Calculated properties

Crystal & Symmetry & Case & Functional & Remark & Result & measured \\
\hline
NaV3O8 & P21/m & - & HSE06 & - & theoretical VBM–CBM gap 3.05 eV & - \\
SrZnO2 & Pnma & - & r2SCAN+rVV10 & - & mean atomic volume 13.6 Å³/atom & volume = 13.90 Å³/atom (diffraction) \\
palmierite-type Ba3Nb2O8 & R-3m & - & r2SCAN+rVV10 & - & mean atomic volume 17.1 Å³/atom & volume = 17.29 Å³/atom (diffraction) \\
Rb2MnF8 & Pnma & - & r2SCAN+rVV10 & - & formation energy per atom -2.27 eV atom⁻¹ & - \\
Sr4Pd3Ge & Amm2 & - & r2SCAN & - & bulk elastic modulus 39 GPa & - \\
Zr9O2N4 & P-3c1 & - & r2SCAN & - & elastic shear modulus 119 GPa; modulus of elasticity in tension 299 GPa & - \\
Dy4Se7 & P-4m2 & - & HSE06 & 4f levels left out & theoretical VBM–CBM gap 0.00 eV & - \\
Cu2MgSnS4 & Pmn21 & (010) surface & r2SCAN & - & E_vac − E_VBM 5.28 eV & - \\
Y30Sn6Te30S & P1 & no spin & r2SCAN+rVV10 & - & theoretical VBM–CBM gap 0.00 eV & - \\
Ag2HgSiSe4 & I-42m & - & a fit to the RPA's screening (on r2SCAN's bands) & - & range-separation parameter of the model dielectric function 1.20 Å⁻¹ & - \\
CaGdAl4 & F-43m & (100) facet & r2SCAN & - & electron work function 3.15 eV & - \\
Hf3ZnC2 & P63/mmc & (0001) facet & the study of adsorption in HSE06 (starting from r2SCAN's structures) & - & HSE06 adsorption energy of H -1.54 eV; HSE06 adsorption energy of N -2.97 eV; ΔΔE_ads(H − N) from HSE06 hybrid DFT 1.43 eV & - \\
HfZr5Si4 & P4/m & (001) facet & r2SCAN & on the Zr side of (001), next to Zr & energy of dissociatively adsorbed H2O with adjacent fragments, using the r²SCAN functional -3.72 eV & - \\
LiScSi2O6 pyroxene & C2/c & - & r2SCAN & - & total magnetic moment per atom 0.00 μ_B/atom & - \\
Ba3Zn5 & P63/mmc & - & r2SCAN+rVV10 & - & mean atomic volume 27.0 Å³/atom & - \\
SrTa4O11 & P6322 & - & r2SCAN & - & elastic shear modulus 37 GPa; modulus of elasticity in tension 103 GPa & - \\
ZrNb7 & R-3m & - & r2SCAN & - & elastic shear modulus 19 GPa; modulus of elasticity in tension 55 GPa & - \\
Ni2VAl & Fm-3m & (111) surface, no spin & r2SCAN & - & electron work function 4.56 eV & - \\
Ba12La7LuTi8Nb8O60 & P3m1 & - & r2SCAN & - & theoretical VBM–CBM gap 2.97 eV & - \\
TlI-type SnS & - & - & r2SCAN+rVV10 & - & ρ_calc 5.25 g/cc; energy above the convex hull of competing phases 23 meV per atom; cohesive energy (E_coh) 3.77 eV atom⁻¹ & SnS (Pnma): cohesive energy = 682 kJ/mol (heats of formation); SnS (orthorhombic, Pnma): density = 5.08 g/cm³ \\
cubic perovskite PbZrO3 & - & (100) facet & r2SCAN & - & γ_surf 0.67 J/m² & - \\
Hf2Ge & I4/mcm & (110) surface & PBEsol & - & γ_surf 2.56 J/m² & - \\
CuGa15Bi8P8 & C2 & - & HSE06 & - & theoretical VBM–CBM gap 0.00 eV & - \\
YAlGeO5 & Pbam & - & r2SCAN & - & ρ_calc 5.27 g/cc; energy above the convex hull of competing phases -19 meV per atom; cohesive energy (E_coh) 6.24 eV atom⁻¹ & - \\